1. BaPbO2 [Pma2], +3% uniaxial strain along [100]: revTPSS calculated band gap 1.55 eV
2. Ca3PBi [Pm-3m]: HSEsol calculated band gap 0.62 eV
3. WTiS3Se [P3m1], at 3 GPa: LDA calculated band gap 0.00 eV
4. In3BN4 [Pm]: PBE0@PBE calculated band gap 1.67 eV
5. B1 titanium monocarbide, on the lattice of TiN: AM05 calculated band gap 0.00 eV
6. ordered Sn0.5Ge0.5Te [Cm]: GW (G0W0@PBE) (remark: doubtful: the step to a band edge, which was taken from another method's bands, may not hold here) calculated band gap 0.31 eV
7. Pd4Se [P-421c], +1.5% uniaxial strain along [001], other dimensions held: rSCAN calculated band gap 0.00 eV [experiment: unstrained Pd4Se (P-421c): band gap = 0 eV (a metal, no gap)]
8. half-Heusler TiPtGe [F-43m], -0.8% biaxial strain in the (001) plane: GW (G0W0@PBEsol) calculated band gap 1.23 eV
9. ordered In0.25Ga0.25Al0.5N [P3m1], +0.5% uniaxial strain along [1-100]: HSE06@PBE calculated band gap 2.40 eV
10. SnSiO4 [P21]: r2SCAN calculated band gap 3.80 eV
11. Ga2Te5 [I4/m]: rev-vdW-DF2 calculated band gap 0.74 eV [experiment: Ga2Te5 (I4/m): smallest direct gap = 1.36 eV (film, optical absorption corrected for scattering)]
12. TiTaSi2 [Pmm2], at 2.5 GPa: AM05 calculated band gap 0.00 eV
13. Mo2CrN3 [Cmc21]: PBEsol calculated band gap 0.00 eV
14. ordered Ge0.5Si0.5O2 [P21]: PBEsol calculated band gap 3.95 eV
15. CdCrO2 [P4/mmm]: vdW-DF-C09 (remark: not the ground state) calculated band gap 0.00 eV
16. InMnH3 [R3m]: PBE calculated band gap 0.00 eV